Calculated properties

r2SCAN run on MgCdSe₂ (R3m, No. 160), (112̄0) surface plane, 4.3 Å thin film finished: theoretical band gap = 2.93 eV
WC run on ilmenite-type ZnTiO₃, (0001) surface plane, 9.2 Å thin film finished: theoretical band gap = 3.21 eV; vs expt.: bulk ZnTiO3 (R-3): band gap = 3.1 eV
PBE run on cubic perovskite CsPbCl₃ finished: theoretical band gap = 2.09 eV
PBEsol run on CdZnTe₂, (112̄0) surface slab, parent-cubic {110} orientation, thickness of about 9 Å, with replacement of the outermost tellurium by selenium finished: theoretical band gap = 1.44 eV
PBEsol run on K₃RbTa₄O₁₂ (C2, No. 5) finished: theoretical band gap = 3.59 eV
HSE06 run on ZrPtGe (F4̄3m, No. 216), (110) surface plane, 4.3 Å thin film (remark: doubtful: the step to a band edge, which was taken from another method's bands, may not hold here) finished: theoretical band gap = 0.64 eV
LAK run on Al₂AsP (P4̄m2, No. 115) finished: theoretical band gap = 1.99 eV
LDA run on NaLi₂N₃O₆ (Imm2, No. 44) finished: theoretical band gap = 1.98 eV
PBE run on LuZrSb (I4/mmm) finished: theoretical band gap = 0.00 eV
PBEsol run on In₃TeSeS (P3m1, No. 156), (112̄0) surface plane, 8.3 Å thin film finished: theoretical band gap = 0.00 eV
WC run on B1 SrTe finished: theoretical band gap = 1.92 eV; vs expt.: smallest direct gap = 3.6 eV (optical spectroscopy)
PBEsol run on NbW2SiGe5 (Cm) finished: theoretical band gap = 0.00 eV
PBEsol run on TiW (Cmmm), (010) surface, 6.8 Å film finished: theoretical band gap = 0.00 eV
revPBE run on PtSSe (P3̄m1, No. 164) finished: theoretical band gap = 0.00 eV
PBE run on Sr₂AgAuBi₂ (P6̄m2, No. 187), (112̄0) surface plane, 9.8 Å thin film finished: theoretical band gap = 0.25 eV
r2SCAN run on In₂ScGa₂AlN₆ (Cm, No. 8) finished: theoretical band gap = 1.77 eV